First-principles data

Calculations on half-Heusler PtSbSc with r²SCAN yield a shear modulus of elasticity of 60 GPa and a Young's modulus of 156 GPa.
As measured, SiO2 (phase not stated) has a band gap of 9.0 eV (indirect). With PBEsol, we obtain for coesite (silicon(IV) oxide) a calculated Eg of 5.6 eV.
With r²SCAN, we obtain for CaRhAl4As2 (R-3m) a theoretical density of 4.18 g cm⁻³, an E_coh of 4.30 eV/atom and an electronic density of states at the Fermi level N(EF) of 0.10 per eV per atom.
Calculations on CoSbTh (F-43m) (temperature: 300) with r²SCAN yield a c-axis phonon thermal conductivity κph at T = 300 K (Boltzmann transport equation, r²SCAN meta-GGA) of 4.26 W/(m·K).
With r²SCAN, we obtain for B2Ba3FLiNb2O11 (Imm2) (remark: without LO-TO splitting) a highest Γ-point phonon frequency of 1364 cm⁻¹.
When CuS (hexagonal, P63/mmc) is measured, the formation enthalpy is -53 kJ/mol. With r²SCAN, we obtain for copper(II) sulphide (CuS) (F-43m) a formation energy per atom of -0.3 eV/atom.
With HSE06, we obtain for Sb2SnTe4 (P63mc) a calculated Eg of 0.5 eV.
With r²SCAN, we obtain for rhombohedral sodium metaniobate (R3c) a shear modulus of elasticity of 53 GPa and a Young's modulus of 138 GPa.
With r²SCAN, we obtain for Hf3Na2S6 (C2/m) a formation energy per atom of -1.8 eV/atom.
With a fit to the RPA's screening (on r2SCAN's bands), we obtain for B3NaSi (Pnma) a range-separation parameter μ of 1.26 Å⁻¹.
Experimentally, BaZrO3 (Pm-3m) has a volume of 14.73 Å³/atom (diffraction). Calculations on cubic perovskite barium zirconium oxide with r2SCAN+rVV10 yield a volume of 15 A^3/atom.
With Boltzmann equation in the hybrid HSE06, we obtain for HfZr3O8 (P1) a coherence fraction κC/κL at 300 K (HSE06, BTE) of 6.00 %, a max/min LTC anisotropy at 300 K (DFT-HSE06 + BTE) of 1.17, a lattice contribution to the thermal conductivity at 300 K, minimized over direction (Boltzmann equation, HSE06 hybrid functional) of 7.54 W/(m·K), a HSE06-BTE average phonon linewidth normalized by frequency at 300 K of 1.90 %, an average κL at 300 K (HSE06, BTE) of 8.07 W/(m·K) and an orientation-averaged phonon thermal conductivity at 300 K for a crystallite size of 20 nm, calculated with the HSE06 hybrid functional of 3.5 W/(m·K).
Experimentally, NaNiO2 (C2/m) has an ordered moment of 1 μB (monoclinic Jahn-Teller distorted layered structure, powder, for Ni, neutron diffraction). Calculations on O'3-sodium nickel dioxide (C2/m) with r²SCAN (remark: the magnetic order is undecided) yield a largest site-resolved magnetic moment of 0.83 μ_B, a magnetization of 0.30 T and an energy of the lowest non-ferromagnetic order relative to the ferromagnetic state of 0.0 meV per magnetic atom.
Calculations on Mg3GeSe4 (P4/nmm) with r2SCAN+rVV10 yield a formation energy per atom of -1.1 eV/atom.
In the lab, WOF4 (phase not stated) shows a density of 5.07 g/cm³. Calculations on tungsten(VI) oxytetrafluoride (WOF4) (I4/m) with r2SCAN+U+rVV10 yield a theoretical density of 4.67 g cm⁻³ and a formation energy with respect to competing phases of 62 meV/atom.
Calculations on B3BaF2N3 (P-1) with r2SCAN+rVV10 yield a formation energy per atom of -2.3 eV/atom.